First-principles data

* Na4MgSi2Se6 in C2: B1WC theoretical E$_{g}$ (direct) 3.832 eV; vs experiment: band gap 2.85 eV (monoclinic)
* C$_{10}$H$_{18}$ in #14, at 1 GPa: DD-r2SCANH theoretical E$_{g}$ (direct) 9.664 eV
* RbBrCl$_{2}$ in #166: LDA theoretical E$_{g}$ (direct) 2.581 eV
* Cu2HgGeSeTe3 in Cm, on the lattice of Cu2HgGeSTe3: HSE06 (remark: doubtful) theoretical E$_{g}$ (direct) 0.516 eV
* InGa7Se7S in P3m1, at 1.5 GPa: rSCAN theoretical E$_{g}$ (direct) 1.327 eV
* zinc metasilicate in #72, +2% uniaxial strain along [001], other dimensions held: HSE06 theoretical E$_{g}$ (direct) 5.452 eV
* BeAs2 in P21/c, at 5 GPa: PBEsol theoretical E$_{g}$ (direct) 0.753 eV
* C$_{2}$H$_{7}$ClN$_{4}$O$_{5}$ in #14, at 4 GPa: rVV10 theoretical E$_{g}$ (direct) 4.701 eV
* Cd4SSe2Te in R3m: AK13 theoretical E$_{g}$ (direct) 1.419 eV
* Mg$_{3}$CdZn$_{3}$O$_{7}$ in #160, +2.4% biaxial strain in the (0001) plane: HSE06 theoretical E$_{g}$ (direct) 2.163 eV
* Lu$_{2}$C$_{2}$N$_{4}$O in #15, -1.5% biaxial strain in the (001) plane, other dimensions held: HSE06 theoretical E$_{g}$ (direct) 5.133 eV, energy difference ΔE with respect to the unstrained lattice 5.205 meV atom⁻¹, direction-averaged in-plane stress σ$_{ip}$ (positive for tension) -4.576 GPa
* Ca$_{2}$PbBr$_{6}$ in #162: LDA theoretical E$_{g}$ (direct) 3.461 eV
* Se2S in P21, at 8 GPa: HSE06+D3 theoretical E$_{g}$ (direct) 1.974 eV, hole conductivity effective mass (directional harmonic mean) 0.657 m₀
* C2H6Zn in P21/c, at 3 GPa: HSE06+D3 theoretical E$_{g}$ (direct) 5.543 eV
* AgCuCdSiTe$_{4}$ in #82, +0.8% biaxial strain in the (001) plane: HSEsol theoretical E$_{g}$ (direct) 1.031 eV
* rhombohedral BiAlO$_{3}$: HSE06 theoretical E$_{g}$ (direct) 4.073 eV
* In2Al5GaTe4S4 in Cm: HSE06+D3 theoretical E$_{g}$ (direct) 0.665 eV
* mercury(I) iodide in #139, -3% biaxial strain in the (001) plane, other dimensions held: mBJ theoretical E$_{g}$ (direct) 2.359 eV
* MgHgSeTe in #25: HSEsol theoretical E$_{g}$ (direct) 1.156 eV
* SrB$_{2}$PtO$_{6}$ in #148, -3.6% biaxial strain in the (0001) plane, other dimensions held: Hartree-Fock theoretical E$_{g}$ (direct) 14.06 eV
* MgPb4Se4Te in I4mm: HLE17 theoretical E$_{g}$ (direct) 1.092 eV
* KBrCl$_{6}$ in #12, +3% shear strain between [100] and [010]: revPBE0 (remark: doubtful: the step to a band edge, which was taken from another method's bands, may not hold here) theoretical E$_{g}$ (direct) 4.114 eV
* zinc germanium arsenide in #115: HSE06 (remark: doubtful) theoretical E$_{g}$ (direct) 0.321 eV; vs experiment: ZnGeAs2 (I-42d): band gap 1.15 eV
* C7H4NiO2S7 in C2/c: optB88-vdW+U theoretical E$_{g}$ (direct) 0.506 eV